hexagonal GeSi2C3 (P6_3mc, no. 186)
functional: DFT-PBE
direction-averaged hole mass mh (harmonic mean): 0.573 m0

monoclinic Sn4TeSeS6 (C2, no. 5), 2 + 2 superlattice
functional: DFT (r2SCAN)
electron effective mass: 0.35 m0

SnS2, sheet, two layers, parallel, S over a deeper S
functional: PBE+D3(BJ)
ionization potential (IP): 6.7 eV

Ga2TeSe, 2D sheet, two layers, turned 180°, Te over a hollow
functional: DFT (LDA)
remark: doubtful
CBM depth below vacuum: 4.6 eV

Bi2Te2S, 2D sheet, two layers, parallel, Te over S
functional: r2SCAN+D3(BJ)
interlayer binding energy Eb of the two sheets: 0.301 J/m^2

monoclinic Sc2V2AlGaAs2 (Pm, no. 6), 1 + 1 superlattice
functional: DFT-PBEsol
mean interatomic distance between aluminum and its 10 nearest neighbouring atoms: 2.720 Å
mean interatomic distance between gallium and its 10 nearest neighbouring atoms: 2.719 Å

MoSe2, 2D sheet, two layers, parallel, Se over a hollow
functional: HSE06@PBE
theoretical band-gap energy: 1.7 eV

Si
functional: SevenNet-0 (machine-learned potential)
volume per atom: 20 Å3/atom
measured: volume 20.02 Å³/atom (diffraction)